DFT results

Q: What does PBEsol give for Pt2Cu3 (space group P42/m)?
A: The cell volume per atom is 13 Å^3/atom.

Q: What does r2SCAN give for BaSbO2Cl (space group Cmcm)?
A: The cell volume per atom is 21 Å^3/atom.
When it is measured, the volume is 20.63 Å³/atom (diffraction).

Task: estimate the MACE-MPA-0 (machine-learned potential) result for RuCoNi (space group Pmm2).
Answer: cell volume per atom 12 Å^3/atom

Q: What does HSE06 give for BiF3 (space group P-3c1)?
A: The cell volume per atom is 13 Å^3/atom.
When BiF3 (Fm-3m) is measured, the volume is 12.09 Å³/atom (295 K, diffraction).

Task: estimate the PET-OMat-S (machine-learned potential) result for YbPt3 (space group Pm-3m).
Answer: cell volume per atom 17 Å^3/atom
When YbPt3 (Pm-3m) is measured, the volume is 16.67 Å³/atom (diffraction).

Task: estimate the r2SCAN+SOC result for La6C2BiSb (space group Fm-3m).
Answer: cell volume per atom 28 Å^3/atom

Task: estimate the r2SCAN+SOC result for NbW3 (space group Immm).
Answer: cell volume per atom 16 Å^3/atom

Q: What does PBEsol give for Sn2PbMg2Se2Te3 (space group Immm)?
A: The cell volume per atom is 28 Å^3/atom.

Task: estimate the PBEsol result for SrZnRhSn2 (space group P4/nmm).
Answer: cell volume per atom 23 Å^3/atom

Q: What does HSE06 give for Cd4ZnS4Se (space group R3m)?
A: The cell volume per atom is 25 Å^3/atom.

Q: What does r2SCAN+rVV10 give for NbNi3 (space group R-3m)?
A: The cell volume per atom is 12 Å^3/atom.
Experimentally, NbNi3 (Pmmn) has a volume of 12.44 Å³/atom (diffraction).

Q: What does PBEsol give for Pt6Zn8Al (space group R-3)?
A: The cell volume per atom is 16 Å^3/atom.

Task: estimate the r2SCAN result for MgZrPdZn (space group F-43m).
Answer: cell volume per atom 17 Å^3/atom

Q: What does PET-OMAD-S (machine-learned potential) give for Zr4RuRh3 (space group Amm2)?
A: The cell volume per atom is 17 Å^3/atom.

Task: estimate the MACE-MPA-0 (machine-learned potential) result for Ba2CaAg2S4 (space group C2/m).
Answer: cell volume per atom 25 Å^3/atom

Q: What does PBEsol give for MgLaZnIn (space group F-43m)?
A: The cell volume per atom is 24 Å^3/atom.